In experiments on Ba2CoWO6 (Fm-3m), the ordered moment is 2 μB (cubic double perovskite, rock-salt ordered, powder, for Co, 2 K, neutron diffraction). We ran r²SCAN on double perovskite Ba2CoWO6 and found that its c44 is 93.34 GPa, its largest atomic spin magnetic moment is 2.692 μ_B, its νH is 0.364, its isotropic aggregate VP is 5.133 km s⁻¹, its transverse elastic wave velocity in the polycrystal is 2.376 km s⁻¹ and its θD^el is 336.8 K.

In experiments on unstrained MgTiO3 (geikielite, R-3), the band gap is 3.7 eV. We ran AM05 on LiNbO3-type magnesium titanate (ε_biax = +2% in the (0001) plane) and found that its calculated minimum direct band gap is 3.610 eV.

We ran HSE on Gd2AgZn (space group P4/mmm, No. 123) (ε_biax = -2% in the (001) plane) and found that its DOS within ~0.2 eV of EF is 0.566 states/eV per atom, its spin polarization P close to the Fermi level is 15.41 %, its largest atomic spin magnetic moment is 7.350 μ_B, its energy relative to the unstrained structure is 5.592 meV per atom and its direction-averaged in-plane stress σip (positive for tension) is -1.707 GPa.

When AuPTe (space group Cm, No. 8) ([010] axis strained uniaxially by -1.2%) is calculated with r²SCAN (remark: doubtful: it relaxed to a cell whose proportions differ from the given one's by over 8%), the DOS within ~0.2 eV of EF is 0.233 states/eV per atom, the mean carrier speed at the Fermi energy is 6.418 10⁵ m/s, the energy relative to the unstrained structure is 1.244 meV per atom and the applied uniaxial stress (σ > 0 for tension) is -1.350 GPa.

We ran SevenNet-l3i5 (machine-learned potential) on La4Pd5In (space group P4/mmm, No. 123) and found that its E_form is -0.72 eV atom⁻¹.

When Zn5HgSiO8 (space group Immm, No. 71) is calculated with GGA-PBEsol, the E_form is -1.45 eV atom⁻¹.

When Be2SnGePAs3 (space group P1, No. 1) is calculated with PET-OMAD-S (machine-learned potential), the volume per atom is 20.1 Å3/atom.

When BaGa4O7 (space group Pmn2_1, No. 31) is calculated with HSE, the calculated bandgap energy is 4.55 eV.

When TiAg3 (space group P4/nmm, No. 129) is calculated with OFR2 (remark: doubtful: it includes the strain energy of another functional's geometry), the E_form is -0.03 eV atom⁻¹.

We ran HSE on Be5Fe (space group F-43m) (+1.5% uniaxial strain along [001]) and found that its calculated bandgap energy is 0.00 eV.

When Ba3In2As2P2 (space group Cm) (+1.5% biaxial strain in the (001) plane) is calculated with r²SCAN, the energy relative to the unstrained structure is 3.017 meV per atom and the direction-averaged in-plane stress σip (positive for tension) is 1.094 GPa.

We ran GGA-PBEsol on NpAlGa (space group P6/mmm, No. 191) (ε_biax = +1.2% in the (0001) plane) and found that its calculated bandgap energy is 0.00 eV.

We ran HISS on TaMo6Cr (space group Cmmm) and found that its volume per atom is 15.2 Å3/atom.

When HgInTeI (space group P3m1) (+0.8% biaxial strain in the (0001) plane) is calculated with DD-RSH-CAM, the calculated bandgap energy is 1.55 eV.

We ran HSE on C12H12F12 (space group P-1, No. 2) and found that its calculated bandgap energy is 8.06 eV.

When CuCoGe (space group P-62m, No. 189) is calculated with GGA-PBEsol, the frequency of the lowest Γ-point optical mode (negative values denote imaginary frequencies) is 123.2 cm⁻¹.

When NbMo2O6 (space group P4_2/mnm, No. 136) (ε_biax = +3% in the (100) plane) is calculated with GGA-PBEsol, the volume per atom is 11.4 Å3/atom.

When LiNbIrAl (space group P-42m) is calculated with r²SCAN, the DOS within ~0.4 eV of EF is 0.197 states/eV per atom.

In experiments on unstrained AlAs (F-43m), the volume is 22.67 Å³/atom (diffraction). When B8 aluminum arsenide (ε_biax = -1% in the (0001) plane) is calculated with LDA, the volume per atom is 17.6 Å3/atom.

We ran r2SCAN+rVV10+SOC on C5H10N2NiO8 (space group P-1, No. 2) and found that its magnetic moment per atom is 0.08 Bohr magnetons per atom.

We ran mBEEF on V2Pt2Se5Te3 (space group P3m1) (spins alternating (0001) planes) and found that its magnetic moment per atom is 0.00 Bohr magnetons per atom.

We ran GGA-PBEsol on AuPb (space group P6_3/mmc, No. 194) and found that its DOS within ~0.2 eV of EF is 0.331 states/eV per atom, its mean carrier speed at the Fermi energy is 11.85 10⁵ m/s, its isotropic shear modulus μ (Hill approximation) is 17.51 GPa, its modulus of elasticity (Hill average) is 48.68 GPa, its c11 is 85.65 GPa and its c12 is 67.39 GPa.

When LuAu3As2 (space group C2/m, No. 12) is calculated with GGA-PBEsol, the ρ_calc is 12.90 g/cc, the average nearest-neighbor distance ⟨dNN⟩ is 2.593 Å, the lattice parameter a is 15.65 Å, the b-axis lattice constant is 4.245 Å, the unit-cell parameter c is 7.446 Å and the β (conventional cell) is 107.6 °.

When Ir7Sn (space group Fm-3m, No. 225) is calculated with rMS-RPBEl, the E_form is 0.03 eV atom⁻¹.